Calculated properties

r²SCAN+rVV10 gives HRhS2 (Pmn21) (+1.6% biaxial strain in the (010) plane, other dimensions held) a calculated E_gap of 0.53 eV. rVV10 predicts that HgS (R3m) has a calculated E_gap of 0.00 eV. In the lab, HgS (P3121) shows a band gap of 2.0 eV (red form). HISS predicts that Y5NiSe4 (I4/m) (+2.4% isotropic strain within the (001) plane) has a calculated E_gap of 0.00 eV. HSE predicts that W7O6F30 (R-3) (lattice fixed to that of Te7O6F30) has a calculated E_gap of 4.62 eV. r²SCAN+rVV10 predicts that Sc2Pd3Ag (P4mm) (+1% biaxial strain in the (001) plane) has a calculated E_gap of 0.00 eV. rev-vdW-DF2 gives a sheet of GeSc2Se4 (remark: doubtful: the gap is so narrow that the bands may be crossed or inverted) a calculated E_gap of 0.12 eV. HSE gives FeSi-type ruthenium monosilicide (+1.5% isotropic strain within the (111) plane) a calculated E_gap of 0.73 eV. As measured, unstrained RuSi (P213) has a band gap of 0.26 eV (electrical transport). HSE12 predicts that Y3Si (Pm-3m) has a calculated E_gap of 0.00 eV.